Ag₅Sc₄Mg in P4/mmm, (101) facet, 9.8 Å film by vdW-DF3-opt2 => DOS within ~0.2 eV of EF 0.998 states/eV per atom
Al₂Ga₂Mn₃ in C2/m, (100) facet, 8.1 Å film by N12 (remark: doubtful: it includes the strain energy of another functional's geometry) => surface energy per unit area 1.96 J/m^2
SnCdAg₂S₂Se₂ in Fmm2 by HSE06 => theoretical widest band gap in the vicinity of the Fermi level 0.962 eV, theoretical HOMO-LUMO energy gap ΔEHL 0.962 eV
Sn₄Cu in P4/nbm, (100) facet, 6.3 Å film by r2SCAN => theoretical energy band gap 0.00 eV
YbPtSb in F-43m, neutral Pt vacancy, 24-atom cell by r2SCAN => average outward relaxation of the first-neighbor shell around the defect -0.071 Å, greatest distance moved by any host atom 0.248 Å
PtLi₂Na₂O₄ in Cm by r2SCAN+rVV10 (remark: doubtful: a missing or small moment may come from starting with too little spin, or none) => DOS within ~0.4 eV of EF 0.705 states/eV per atom
Ir3Zn in I4/mmm, (100) surface, 5.7 Å film by vdW-DF3-opt2 => theoretical energy band gap 0.00 eV
Ga₈P₃As₄Sb in Pm, selenium atom occupying an arsenic lattice site (Se_{As}) (site 2 of 4), 1 in 8 by r2SCAN+SOC (remark: doubtful: it includes the strain energy of another functional's geometry) => energy of substitution 0.50 eV
Al₅Ga₂InAs₈ in Cm, boron atom occupying an aluminum lattice site (B_{Al}) (site 1 of 5), 1 in 10 by HSE06 => theoretical widest band gap in the vicinity of the Fermi level 1.438 eV, theoretical HOMO-LUMO energy gap ΔEHL 1.438 eV
Cr5MnSi2 in P-4m2, neutral Cr-on-Si antisite, 32-atom cell, from the pure elements by PBEsol => defect formation enthalpy ΔHf 2.23 eV
TaZn2 in P63/mmc, Li substituting for Zn (6-fold site), 1 in 24 by HSE06 => energy of substitution 0.87 eV
Ca4N2BrI in R-3m by r2SCAN-L (remark: doubtful) => harmonic mean of the directional hole effective masses 0.894 mₑ
In5Ga2PSb6 in R3m, Sn substituting for In (site 4 of 5), 6.67% Sn by PBEsol => theoretical HOMO-LUMO energy gap ΔEHL 0.000 eV
RaLi₂GeTeSe₃ in Cm by MS0 => harmonic mean of the directional hole effective masses 0.820 mₑ
Ga₃Cu₂La in P6/mmm by r2SCAN => unit cell dimension a 5.414 Å, c-axis length 4.084 Å
ZnRhSc₂ in Fm3̄m, (110) facet, 11.5 Å film by optB86b-vdW (remark: doubtful) => DOS within ~0.2 eV of EF 0.726 states/eV per atom
Zn₃Cd₂S₃Se₂ in Imm2 by PBEsol => cell volume per atom 22.5 Å^3/atom
GaAl₅P₄As₂ in Cm by MACE-MPA-0 (machine-learned potential) => ΔHf -0.55 eV/atom
WTa₄Te₁₀ in Cm by HSE06 => DOS within ~0.4 eV of EF 0.490 states/eV per atom
BiTaO4 in P-1, Nb substituting for Bi (site 1 of 2), 1 in 4 by r2SCAN+rVV10 => total spin magnetic moment of the cell 2 μB
Ag₂Pd₇Ca₃ in C2/m, neutral palladium vacancy (V_{Pd}) (6-fold site), 36-atom cell by r2SCAN => DOS within ~0.4 eV of EF 0.389 states/eV per atom
KAgReBr5Cl in P1 by PBEsol (remark: doubtful) => harmonic mean of the directional hole effective masses 2.637 mₑ
Zn₄CdMgS₆ in P3m1, neutral hydrogen interstitial defect (Hᵢ), 36-atom cell, from the pure elements by HSE06 (remark: doubtful: it includes the strain energy of another functional's geometry) => defect formation enthalpy ΔHf 2.57 eV
SnCd₂O₄ in Pbam, vanadium atom occupying a tin lattice site, 1 in 4 by PBEsol => energy of substitution -1.37 eV
Zr₂Hf₂CN in Cmmm by HSE06 => DOS within ~0.2 eV of EF 0.372 states/eV per atom
AlNiNO in P4/nmm by r2SCAN => compression modulus 174 GPa
CuTlSe in P4/nmm, neutral selenium vacancy (V_{Se}), 24-atom cell, from the pure elements by rev-vdW-DF2 => defect formation enthalpy ΔHf 1.60 eV
CdZn3S2Se2 in R3m, neutral Zn vacancy (next to 4 S), 32-atom cell by PBEsol => theoretical widest band gap in the vicinity of the Fermi level 1.352 eV, theoretical HOMO-LUMO energy gap ΔEHL 0.000 eV
Sn₂TeS₆ in P3̄1m by HSE12s => theoretical energy band gap 1.42 eV
MoAs₂ in Cmc2₁, (100) facet, 9.7 Å film by HSE06 (remark: doubtful: it includes the strain energy of another functional's geometry) => surface energy per unit area 2.06 J/m^2
ordered BeSe₀.₅Te₀.₅ in I4̄2d by SevenNet-l3i5 (machine-learned potential) => frequency of the lowest Γ-point optical mode (negative values denote imaginary frequencies) 102.0 1/cm
RbScS2 in R-3m by r2SCAN+D3(BJ)-ATM => cell volume per atom 24.0 Å^3/atom; vs measured: volume 23.98 Å³/atom (293 K, diffraction)